Computed values

DFT (r2SCAN) gives SiWO₅ (I4mm, no. 107) (at 3 gigapascals) a cell volume per atom of 14.4 Å³ per atom. PET-OMat-S (machine-learned potential) predicts that Co₄B₃ (C2/c, no. 15) (uniaxial strain ∥ [010]: -1.5%) has a cell volume per atom of 8.2 Å³ per atom. As measured, NaF (Fm-3m) has a volume of 12.44 Å³/atom (303 K, diffraction). r²SCAN+rVV10 predicts that sodium fluoride (NaF) (P6₃/mmc, no. 194) has a cell volume per atom of 14.4 Å³ per atom. DFT (PBEsol) gives Ni₃AlC (Pm-3m, no. 221) a cell volume per atom of 10.4 Å³ per atom.